Task: estimate the B3LYP+D3(BJ)-ATM result for hexagonal gadolinium(III) oxide (P-3m1).
Answer: magnetization M 2.80 μB/atom

Task: estimate the DFT (r2SCAN) result for half-Heusler BiPtGd.
Answer: magnetization M 2.34 μB/atom
In the lab, it shows a saturation moment per atom of 2.167 μB (single crystal, in a saturating field, 1.4 K, high-field magnetisation).

Q: What does DFT (r2SCAN) give for IrCo<sub>3</sub> (P6<sub>3</sub>/mmc)?
A: The magnetization M is 1.62 μB/atom.

Task: estimate the DFT (PBEsol) result for CoNi2Cu3 (P3m1).
Answer: magnetization M 0.37 μB/atom

Q: What does PBEsol+U give for MnCrN2F2 (Cmmm) (1 + 1 superlattice)?
A: The magnetization M is 0.83 μB/atom.

Q: What does DFT (PBE) give for Ni<sub>6</sub>MoCr (P2<sub>1</sub>/m) (2/2 superlattice) (remark: not the ground state)?
A: The magnetization M is 0.19 μB/atom.

Q: What does DFT (r2SCAN) give for iron monoboride (Pnma)?
A: The magnetization M is 1.04 μB/atom.
Experimentally, it has a saturation moment per atom of 0.56 μB (extrapolated to 0 K).

Q: What does DFT (PBE) give for CrAlTa<sub>2</sub>Ti<sub>4</sub>C<sub>4</sub> (P-6m2) (1/1 superlattice)?
A: The magnetization M is 0.21 μB/atom.

Task: estimate the rSCAN result for a sheet of MnBi2Te4 (two layers, turned 180°, Te over Bi).
Answer: magnetization M 0.71 μB/atom

Q: What does LDA (VWN) give for a sheet of VAsBr?
A: The magnetization M is 0.18 μB/atom.

Q: What does DFT (PBEsol) give for CrZrCN (P3m1)?
A: The magnetization M is 0.41 μB/atom.

Q: What does DFT (LDA) give for VSnSe2S2 (P3m1) (2 + 2 superlattice)?
A: The magnetization M is 0.17 μB/atom.

Task: estimate the DFT (r2SCAN) result for Co<sub>2</sub>Fe (P-6m2).
Answer: magnetization M 2.08 μB/atom

Q: What does r²SCAN+D3(BJ) give for a sheet of cobalt dioxide?
A: The magnetization M is 0.33 μB/atom.

Task: estimate the rev-vdW-DF2 result for VMoTeSSe<sub>2</sub> (P3m1) (1/1 superlattice).
Answer: magnetization M 0.14 μB/atom

Task: estimate the RPBE result for BaSrMnWO6 (F-43m) (SL with (m, n) = (1, 1)).
Answer: magnetization M 0.48 μB/atom

Task: estimate the DFT (PBEsol) result for ZnAgMn<sub>6</sub>N<sub>2</sub> (P4/mmm).
Answer: magnetization M 1.05 μB/atom

Task: estimate the LDA (VWN) result for a sheet of VSSe (2L, θ = 180°, Se atop V).
Answer: magnetization M 0.00 μB/atom

Task: estimate the AM05 result for Cd2MnNiS4 (P3m1) (1 + 1 superlattice).
Answer: magnetization M 0.78 μB/atom

Q: What does r²SCAN+rVV10 give for CoNi<sub>6</sub>Mn (Amm2)?
A: The magnetization M is 1.20 μB/atom.

Q: What does DFT (r2SCAN) give for IrNiCu2 (P3m1)?
A: The magnetization M is 0.27 μB/atom.

Q: What does DFT (PBEsol) give for Fe2Co2NiPd (P3m1) (1 + 1 superlattice)?
A: The magnetization M is 1.57 μB/atom.

Q: What does DFT (r2SCAN) give for VMgAsP (P-6m2) (2/2 superlattice)?
A: The magnetization M is 0.21 μB/atom.

Task: estimate the DFT (PBE) result for strontium manganite (P6<sub>3</sub>/mmc).
Answer: magnetization M 0.60 μB/atom

Task: estimate the SCAN result for NiFeB<sub>2</sub> (Amm2).
Answer: magnetization M 0.33 μB/atom

Task: estimate the LDA (VWN) result for a sheet of cobalt dibromide.
Answer: magnetization M 1.00 μB/atom

Task: estimate the WC result for Ni (Fm-3m).
Answer: magnetization M 0.62 μB/atom
As measured, it has a saturation moment per atom of 0.62 μB (ground state).

Q: What does r²SCAN+rVV10 give for ReTiS<sub>2</sub>Se<sub>2</sub> (P3m1)?
A: The magnetization M is 0.13 μB/atom.

Task: estimate the DFT (PBEsol) result for W<sub>2</sub>FeMnSi<sub>4</sub> (Pmc2<sub>1</sub>) (2/2 superlattice).
Answer: magnetization M 0.23 μB/atom

Task: estimate the DFT (PBEsol) result for Fe<sub>2</sub>SeTe (P-6m2).
Answer: magnetization M 1.12 μB/atom

Task: estimate the DFT (PBE) result for TiClF (P63/mmc) (remark: doubtful).
Answer: magnetization M 0.30 μB/atom

Q: What does rev-vdW-DF2 give for a sheet of ferrous iodide?
A: The magnetization M is 1.33 μB/atom.